Simulation summary

At the PET-OMat-S (machine-learned potential) level, InBSb2 in R3m (remark: without LO-TO splitting) shows a highest zone-center phonon of 491 cm-1. In experiments on Si0.5Ge0.5 (diamond-type random alloy, Fd-3m), the highest zone-centre phonon is 490 cm⁻¹ (film, 300 K, Raman scattering). According to PBE, ordered Si0.5Ge0.5 in R-3m, no. 166 (+2% [11-20] uniaxial strain) (remark: without LO-TO splitting) has a highest zone-center phonon of 462 cm-1. At the MACE-MPA-0 (machine-learned potential) level, Li4CTe6O in P-62m, no. 189 (remark: without LO-TO splitting) shows a highest zone-center phonon of 452 cm-1. At the PBEsol level, rock-salt SnSe in Fm-3m (remark: without LO-TO splitting) shows a highest zone-center phonon of 36 cm-1. Experiment gives unstrained WS2 (P63/mmc) a highest zone-centre phonon of 438.3 cm⁻¹ (powder, 300 K, infrared reflectance). According to PBE+D3(BJ), WS2 in P63/mmc, no. 194 (+3% biaxial strain parallel to (0001), zero out-of-plane strain) (remark: without LO-TO splitting) has a highest zone-center phonon of 422 cm-1. Experiment gives InAs (P63mc) a highest zone-centre phonon of 217.2 cm⁻¹ (nanostructure, 78 K, Raman scattering). At the PET-OMat-S+D3(BJ) (machine-learned potential) level, wurtzite InAs in P63mc, no. 186 (-3% biaxial strain parallel to (0001), zero out-of-plane strain) (remark: without LO-TO splitting) shows a highest zone-center phonon of 225 cm-1. At the PBEsol level, hexagonal Na3P (remark: without LO-TO splitting) shows a highest zone-center phonon of 237 cm-1. At the rigid-ion Morse (force field) level, Mg2SnGeO6 in R3, no. 146 (remark: without LO-TO splitting) shows a highest zone-center phonon of 805 cm-1. According to rigid-ion Morse (force field), Ba2ZrTiO6 in P4mm (remark: doubtful; without LO-TO splitting) has a highest zone-center phonon of 855 cm-1. At the r2SCAN level, ZrN in P63/mmc, no. 194 (biaxially strained by -1.5% in the (0001) plane) (remark: without LO-TO splitting) shows a highest zone-center phonon of 623 cm-1. According to PBE+D3(BJ), 1T-TiSe2 (P = 3 GPa) (remark: without LO-TO splitting) has a highest zone-center phonon of 331 cm-1. At the EAM (force field) level, B2 NiAl in Pm-3m, no. 221 (uniaxial [111] strain of +2%, laterally clamped) (remark: without LO-TO splitting) shows a highest zone-center phonon of 269 cm-1. At the PBEsol level, Na2HCl in R-3m, no. 166 (biaxially strained by +3% in the (0001) plane) (remark: without LO-TO splitting) shows a highest zone-center phonon of 631 cm-1. At the PBE+D3(BJ) level, ordered W0.5Mo0.5S2 in P-6m2, no. 187 (remark: without LO-TO splitting) shows a highest zone-center phonon of 467 cm-1. When InSe (gamma (layered), R3m) at ambient pressure is measured, the highest zone-centre phonon is 227 cm⁻¹ (Raman). At the PBE+D3(BJ) level, monoclinic InSe (P = 1 GPa) (remark: without LO-TO splitting) shows a highest zone-center phonon of 215 cm-1. At the PBE+D3 level, BiSbSeTe2 in R3m (at 1.5 GPa) (remark: without LO-TO splitting) shows a highest zone-center phonon of 174 cm-1. According to PBE, NbNiAl2 in I-4m2 (+3% biaxial strain in the (001) plane) (remark: without LO-TO splitting) has a highest zone-center phonon of 354 cm-1. According to PET-OMat-S (machine-learned potential), InAl3Sb4 in R3m (on the lattice of InGa3Sb4) (remark: without LO-TO splitting) has a highest zone-center phonon of 314 cm-1. According to SevenNet-l3i5 (machine-learned potential), AlNbO4 in Cmmm, no. 65 (+3% [001] uniaxial strain) (remark: without LO-TO splitting) has a highest zone-center phonon of 775 cm-1. According to EAM (force field), CoNiAl4 in R-3m, no. 166 (remark: without LO-TO splitting) has a highest zone-center phonon of 267 cm-1. According to GFN1-xTB (tight binding), ordered InP0.5As0.5 in P-4m2, no. 115 (biaxially strained by -1.5% in the (001) plane) (remark: without LO-TO splitting) has a highest zone-center phonon of 332 cm-1. According to MACE-MPA-0 (machine-learned potential), TiWRu2 in P4/mmm (remark: without LO-TO splitting) has a highest zone-center phonon of 271 cm-1. According to PET-OMAD-S (machine-learned potential), In2AlAs3 in I-4m2, no. 119 (remark: without LO-TO splitting) has a highest zone-center phonon of 338 cm-1. According to PET-MAD-S 1.6 (machine-learned potential), an ultrathin sheet of C (uniaxial ΔL/L0 = -2% along the in-plane direction orthogonal to a shortest lattice vector) (remark: without LO-TO splitting) has a highest zone-center phonon of 1400 cm-1. According to r2SCAN, RbAgI2 in P-3m1, no. 164 (P = 4 GPa) (remark: without LO-TO splitting) has a highest zone-center phonon of 128 cm-1. At the MACE-MPA-0 (machine-learned potential) level, TaV3C4 in Pm-3m, no. 221 (remark: without LO-TO splitting) shows a highest zone-center phonon of 636 cm-1. At the MACE-MPA-0 (machine-learned potential) level, ordered HgSe0.5Te0.5 in R3m, no. 160 (remark: without LO-TO splitting) shows a highest zone-center phonon of 140 cm-1. Experiment gives TlCl (Pm-3m) a zone-centre TO phonon of 63.71 cm⁻¹. At the PBEsol level, CsCl-type TlCl (remark: without LO-TO splitting) shows a highest zone-center phonon of 53 cm-1. According to SevenNet-l3i5 (machine-learned potential), Ge3As4 in P31c (remark: without LO-TO splitting) has a highest zone-center phonon of 233 cm-1. When unstrained ZrS2 (1T trigonal, P-3m1) is measured, the highest zone-centre phonon is 334 cm⁻¹ (300 K, micro-Raman spectroscopy). At the PBE+D3(BJ) level, ZrS2 in P-3m1 (-1.5% biaxial strain in the (0001) plane) (remark: without LO-TO splitting) shows a highest zone-center phonon of 336 cm-1. At the MACE-MPA-0 (machine-learned potential) level, PbSiCSn in Pmn21, no. 31 (remark: without LO-TO splitting) shows a highest zone-center phonon of 650 cm-1. At the PBE level, Li2LaCd in Fm-3m, no. 225 (remark: without LO-TO splitting) shows a highest zone-center phonon of 279 cm-1.